1. NiSi in Pmmn: LDA average volume per atom 11.0 Å³ per atom [experiment: NiSi (Pnma): volume 12.15 Å³/atom (diffraction)]
2. chalcopyrite BeSiN2, under uniaxial strain of -0.8% in the [001] direction: PBEsol average volume per atom 8.3 Å³ per atom [experiment: unstrained BeSiN2 (Pna21): volume 8.36 Å³/atom (diffraction)]
3. body-centered cubic Ag: LDA average volume per atom 16.3 Å³ per atom [experiment: Ag (Fm-3m): volume 16.87 Å³/atom (diffraction)]
4. WCoCuAl in P4mm, under uniaxial strain of +2% in the [100] direction: PBEsol average volume per atom 12.6 Å³ per atom